DFT-LDA predicts that rhombohedral Mg1 O6 Sn1 Y2 [R-3] has a directionally averaged hole effective mass (harmonic mean) of 1.715 mₑ, a Hill-averaged shear modulus GH of 65.38 GPa, an aggregate Young's modulus Y (VRH) of 165.2 GPa, an elastic modulus C11 of 261.7 GPa and an elastic modulus C12 of 121.1 GPa.
r²SCAN gives monoclinic C2 Li1 S2 [C2/m] an atomic volume of 18.6 Å³/atom.
r²SCAN gives Mg2Ge2PBiAs2 [C2] a ρ of 4.661 g/cm^3, a mean nearest-neighbour (NN) spacing of 2.463 Å, a lattice parameter a of 12.66 Å, a length of lattice vector b of 6.029 Å, a cell length c of 6.128 Å and a lattice parameter β (conventional cell) of 117.3 degrees.
SevenNet-0 (machine-learned potential) gives orthorhombic Ge1 In1 Lu2 [Amm2] (remark: without LO-TO splitting) a highest optical phonon frequency at Γ of 164 1/cm.
r²SCAN predicts that zinc blende boron monophosphide (+4.5% [110]/[001] shear strain) has an E(ε) − E(0) of 14.56 meV per atom and a shear stress σs of 8.877 GPa.
GGA-PBEsol predicts that orthorhombic Nb5 Ru1 [Cmmm] has a DOS near EF (about ±0.2 eV) of 0.734 states/eV per atom, a Hill-averaged shear modulus GH of 71.86 GPa, an aggregate Young's modulus Y (VRH) of 193.4 GPa, a Voigt-Reuss-Hill Poisson ratio ν_VRH of 0.346, a polycrystalline longitudinal elastic wave velocity vl of 5.704 km s⁻¹ and a transverse wave speed cT in a polycrystalline solid of 2.770 km s⁻¹.
In experiments on Li3PO4 (Pnma), the optical gap is 8.16 eV (single crystal, 293 K, optical absorption edge at K = 100 cm-1). M08-SO predicts that tetragonal lithium orthophosphate [I-42m] has a calculated band gap of 10.66 eV.
r²SCAN predicts that Zn3S2Te [I-4m2] (+2.4% biaxial strain in the (001) plane) has a calculated lowest direct bandgap of 1.746 eV.
r²SCAN gives trigonal N1 Sc2 [P-3m1] a lowest zone-center optical phonon frequency (negative if imaginary) of 206.9 1/cm.
PBEsol+D3(BJ) gives monoclinic As4 Br3 Cl1 Se4 [Cm] a calculated band gap of 0.98 eV.
HSE gives rhombohedral Au1 Ca2 Ni3 [R-3m] a bulk modulus K of 93 GPa.
rVV10 predicts that trigonal Al3 As1 Ga1 N3 [P3m1] (in the GaAl3N3Sb lattice) has a DOS near EF (about ±0.2 eV) of 0.174 states/eV per atom.
r²SCAN predicts that LaSc2Mg3 [P4/mmm] has an atomic volume of 25.8 Å³/atom.
PET-MAD-S 1.6+D3(BJ) (machine-learned potential) gives trigonal Mg1 O6 Te1 Zr1 [P312] (+2% (11-20) biaxial strain) an atomic volume of 12.2 Å³/atom.
rVV10 predicts that monoclinic Bi1 I6 Rh1 [C2] (uniaxially strained by -2.25% along [100], zero transverse strain) has a lowest zone-center optical phonon frequency (negative if imaginary) of 22.11 1/cm.
MACE-MPA-0 (machine-learned potential) gives tetragonal Ag1 Rh2 Ru1 [P4/mmm] an atomic volume of 14.9 Å³/atom.
GGA-PBEsol predicts that trigonal C4 Sn3 Ti1 [P3m1] has a bulk modulus K of 143 GPa.
HISS gives cubic Ag1 Cu4 Rh1 [F-43m] a calculated band gap of 0.00 eV.
PET-OMat-S+D3(BJ) (machine-learned potential) gives monoclinic Cu1 K1 Mg1 S2 [P2/c] (at 3 gigapascals) a lowest zone-center optical phonon frequency (negative if imaginary) of 47.52 1/cm.
AM05 gives tetragonal Cu4 Ni1 [I4/m] (under biaxial strain of +2.4% in the (001) plane, other dimensions fixed) a DOS near EF (about ±0.2 eV) of 0.443 states/eV per atom, an E(ε) − E(0) of 13.81 meV per atom and an average in-plane stress (tensile positive) of 7.817 GPa.
B3LYP predicts that rhombohedral Hg1 Mg3 S3 Se1 [R3m] has a calculated band gap of 2.33 eV.
r²SCAN predicts that CuPt-type InAlP2 (-3% (0001) biaxial strain) has a lowest zone-center optical phonon frequency (negative if imaginary) of 78.93 1/cm, a mean κ_lat (T = 300 K) of 44.04 W/(m K), a κL (⊥ c, 300 K) of 48.10 W/(m K), a lattice thermal conductivity in the c direction at room temperature of 35.92 W/(m K) and an average lattice thermal conductivity of the isotopically pure crystal at room temperature of 44.23 W/(m K).
HISS predicts that monoclinic As2 Au1 Cs4 Cu1 [C2/m] (under uniaxial strain of +1.5% in the [100] direction) has a calculated band gap of 1.70 eV.
GGA-PBEsol gives MgCdSe2 [R3m] (-1.2% uniaxial strain along [0001]) a calculated band gap of 1.25 eV.
HSE gives tetragonal In2 Sn1 Te1 [I-42d] a calculated band gap of 0.24 eV.
GGA-PBEsol predicts that tetragonal Ca1 La2 Zn1 [P4/mmm] has a lattice parameter a of 3.811 Å, a cell length c of 8.649 Å, a ρ of 5.068 g/cm^3 and a mean nearest-neighbour (NN) spacing of 3.318 Å.
GGA-PBEsol gives rhombohedral trinickel carbide [R-3c] (+2% (10-10) biaxial strain) (remark: without LO-TO splitting) a highest optical phonon frequency at Γ of 704 1/cm.
WC predicts that tetragonal Ga5 P4 Sb1 [I-4m2] (remark: doubtful: it includes the strain energy of another functional's geometry) has a formation energy from the elements of -0.30 eV per atom.
r²SCAN predicts that tetragonal Be1 Br4 Cu2 [I-42m] has an atomic volume of 23.8 Å³/atom.
r²SCAN gives orthorhombic Al1 Bi1 Ga1 P1 [Pmm2] a ρ of 5.454 g/cm^3, a mean nearest-neighbour (NN) spacing of 2.497 Å, a lattice parameter a of 4.154 Å, a length of lattice vector b of 4.158 Å, a cell length c of 5.935 Å and an average distance from the Bi site to its 4 nearest neighbors of 2.674 Å.
PBEsol+U predicts that GdCuMnGe2 [I-4m2] (-3.6% biaxial strain in the (100) plane, other dimensions held) has a total magnetic moment per atom of 2.02 μ_B/atom.
HISS predicts that quaternary Heusler MnCoNiSn has a DOS near EF (about ±0.2 eV) of 0.168 states/eV per atom, a spin polarization around the Fermi energy of 32.80 % and a maximum atom-resolved spin moment of 4.259 μ_B.